DFT results

With r2SCANh, we obtain for Sm₂Zr₂O₇ (Fd3̄m) (remark: 4f levels left out) a theoretical VBM–CBM gap of 4.69 eV.

Calculations on AgHg₂AlTe₄ (I4̄2m) with DFT-r2SCAN yield a theoretical VBM–CBM gap of 0.50 eV.

With PBE0, we obtain for Sc₄In₂O₉ (P3̄c1) a theoretical VBM–CBM gap of 6.20 eV.

With DFT-HSE06, we obtain for CO₂ phase III a theoretical VBM–CBM gap of 8.27 eV.

Calculations on CaSnO₃ (Pnma) with G0W0 with spin-orbit coupling yield a theoretical VBM–CBM gap of 4.78 eV. As measured, it has an optical gap of 4.44 eV (perovskite).

With DFT-HSE06, we obtain for tetragonal CsN₃ (I4/mcm) a theoretical VBM–CBM gap of 5.49 eV.

With DFT-HSE06, we obtain for ScAsTe (P4/nmm) a theoretical VBM–CBM gap of 0.00 eV.

With DFT-HSE06, we obtain for BaIn₂As₂ (P2/m) a theoretical VBM–CBM gap of 0.63 eV.

Calculations on dimorphite (As₄S₃) with DFT-HSE06 yield a theoretical VBM–CBM gap of 2.76 eV.

Calculations on Heusler Ni₂MnAl with DFT-r2SCAN yield a theoretical VBM–CBM gap of 0.00 eV.

Calculations on Zn₃In₂O₆ (P1) with DFT-HSE06 yield a theoretical VBM–CBM gap of 2.46 eV. Measurements on Zn3In2O6 (lamellar, wurtzite-type ZnO slabs interspersed with InO3 lamella, R-3m) find a band gap of 2.6 eV.

With r2SCAN+rVV10, we obtain for Y4Bi3 (I-43d) a theoretical VBM–CBM gap of 0.00 eV.

With r2SCAN+rVV10, we obtain for Ni₃TeSe (P2₁/m) a theoretical VBM–CBM gap of 0.00 eV.

Calculations on MgZn₂S₃ (Cmc2₁) with DD-r2SCANH with spin-orbit coupling yield a theoretical VBM–CBM gap of 4.64 eV.

With r2SCAN+rVV10, we obtain for Sr3Ge2Sb4 (P21/c) a theoretical VBM–CBM gap of 0.70 eV.

Calculations on NaLu₂F₇ (R3̄m) with DFT-r2SCAN yield a theoretical VBM–CBM gap of 7.09 eV.

Calculations on Dy(HCO₂)₃ (R3m) with DFT-HSE06 (remark: 4f levels left out) yield a theoretical VBM–CBM gap of 5.84 eV.

With DFT-r2SCAN, we obtain for Mg₂Al₄Ge₅O₁₈ (Cccm) a theoretical VBM–CBM gap of 4.58 eV.

With DFT-r2SCAN, we obtain for Ca₃Pr₂Pb₄ (P2₁/c) (remark: 4f levels left out) a theoretical VBM–CBM gap of 0.00 eV.

Calculations on ordered BeSiAs₁.₅P₀.₅ (C2) with DFT-HSE06 yield a theoretical VBM–CBM gap of 1.60 eV.

Calculations on CuBS2 (I-42d) with DFT-HSE06 yield a theoretical VBM–CBM gap of 2.74 eV. As measured, it has an optical gap of 3.61 eV (at an unstated temperature, by diffuse reflectance, on a powder).

With DFT-r2SCAN, we obtain for CaZn2BeO4 (I-42m) a theoretical VBM–CBM gap of 2.76 eV.

Calculations on Na3GaS3 (P21/c) with DFT-HSE06 yield a theoretical VBM–CBM gap of 3.98 eV.

With DFT-HSE06, we obtain for ordered PbTe₀.₅Se₀.₅ (R3̄m) a theoretical VBM–CBM gap of 0.94 eV. Experiment gives PbTe0.5Se0.5 (alloy, Fm-3m) a band gap of 0.3 eV (300 K, optical gap).